Computed values

MoPO4F (space group C2/c) by PBEsol (remark: doubtful: differences from other cells or methods may come from unequal k-meshes, smearings or other settings) => maximum local spin moment 1.044 μ_B
lanarkite-type Pb2MoO5, F dopant on an O site (F_O) (site 3 of 4), 1 out of 20 by PBEsol (remark: doubtful: two programs disagree under PBEsol) => maximum local spin moment 0.329 μ_B
trigonal SrRuOsO6 (11-20) (space group P312, #149), film thickness 5.3 Å by r2SCAN => maximum local spin moment 0.504 μ_B
tetragonal MnAlSi (110) (space group I4mm, #107), film thickness 6.4 Å by r2SCAN => maximum local spin moment 2.826 μ_B
tetragonal WMnPd14 (space group P4/mmm, #123) by HISS => maximum local spin moment 4.532 μ_B
Ni2GeO4 (space group Fd-3m) by GAM => maximum local spin moment 1.529 μ_B [observed: ordered moment 2.2 μB (cubic, for Ni, 4.2 K)]
rhombohedral Rb2MnHgCl6 (space group R-3, #148) by LDA (remark: not the ground state) => maximum local spin moment 4.670 μ_B
rhombohedral LiF2H (space group R-3m, #166), O dopant on a F site (O_F), 1 out of 16 by r2SCAN (remark: doubtful: two programs disagree under PBEsol) => maximum local spin moment 0.736 μ_B
tetragonal Cs2RhF4Cl2 (100) (space group I4/mmm, #139), film thickness 6.9 Å by r2SCAN => maximum local spin moment 0.655 μ_B
monoclinic MnI2O6 (space group P2_1, #4) by r2SCAN (remark: not the ground state) => maximum local spin moment 4.499 μ_B [observed: ordered moment 4.47 μB (for Mn, 1.6 K, neutron powder diffraction)]
RuTlF6 (space group R-3m), (11-20) surface, 11.6 Å film by HSE06 => maximum local spin moment 1.891 μ_B
orthorhombic AgC2N3 (space group Pnma, #62), Te dopant on an Ag site (Te_Ag), 1 out of 8 by r2SCAN => maximum local spin moment 0.246 μ_B
beta-Al2TiO5 (space group Cmcm), W substituting for Ti, 1 in 6 by r2SCAN (remark: doubtful: differences from other cells or methods may come from unequal k-meshes, smearings or other settings) => maximum local spin moment 0.922 μ_B
orthorhombic FeSeO4 (space group Pmn2_1, #31) by r²SCAN+rVV10 (remark: not the ground state) => maximum local spin moment 3.567 μ_B
cubic AgBC4N4 (space group P-43m, #215), Zn dopant on a N site (Zn_N), 1 out of 16 by r2SCAN (remark: doubtful) => maximum local spin moment 0.742 μ_B
tetragonal CuFeSe2 (space group P-42m, #111) by HSE06 => maximum local spin moment 3.610 μ_B
trigonal HfTa3Mn8 (space group P3m1, #156) by r²SCAN+rVV10 (remark: doubtful) => maximum local spin moment 2.669 μ_B
CoAs2O6 (space group P-31m), (10-11) surface, 6.1 Å film by EV93 (remark: not the ground state) => maximum local spin moment 2.640 μ_B
CuMoO4-III (space group P-1), (100) surface, 4.6 Å film by PBEsol (remark: not the ground state) => maximum local spin moment 0.328 μ_B
normal spinel NiAl2O4 by r2SCAN => maximum local spin moment 1.625 μ_B
BaCrP2O7 (space group P-1) by SOGGA11 => maximum local spin moment 3.706 μ_B
orthorhombic PrOI (space group Cmme, #67) by HSE06+D3(BJ) => maximum local spin moment 1.914 μ_B
cubic MnAl (space group Pm-3m, #221) by r2SCAN => maximum local spin moment 3.377 μ_B [observed: MnAl (τ, P4/mmm): ordered moment 1.94 μB (for Mn)]
Pb2TaRuO6 (space group R-3), (11-20) surface, 5.6 Å film by r²SCAN+rVV10 => maximum local spin moment 0.553 μ_B
monoclinic RbTiSe2 (001) (space group C2/c, #15), film thickness 5.5 Å by r2SCAN => maximum local spin moment 0.809 μ_B
K2NiF4-type K2CoF4 (001) (space group I4/mmm, #139), film thickness 6.5 Å by HSE06 => maximum local spin moment 2.766 μ_B
Co2Se3, (0001)-oriented slab, approx. thickness 10 Å, Cr instead of the outermost Co by HSE06 (remark: doubtful: a label or description may not fit the structure that was computed) => maximum local spin moment 2.999 μ_B
Ba2LaTaO6 (space group R-3), Cd substituting for La, 1 in 4 by r²SCAN+D3(BJ)-ATM => maximum local spin moment 0.077 μ_B
tetragonal YUO4 (space group I4_1/amd, #141) by LDA+U => maximum local spin moment 0.884 μ_B
B4 MgSe, C dopant on a Se site (C_Se), 1 out of 24 by PBEsol (remark: doubtful: differences from other cells or methods may come from unequal k-meshes, smearings or other settings) => maximum local spin moment 1.078 μ_B
triclinic BaRh2F12 (space group P-1, #2) by r2SCAN => maximum local spin moment 1.059 μ_B
BaZrSiO5 (space group C2/c), neutral H interstitial, 32-atom cell by PBEsol (remark: doubtful: differences from other cells or methods may come from unequal k-meshes, smearings or other settings) => maximum local spin moment 0.511 μ_B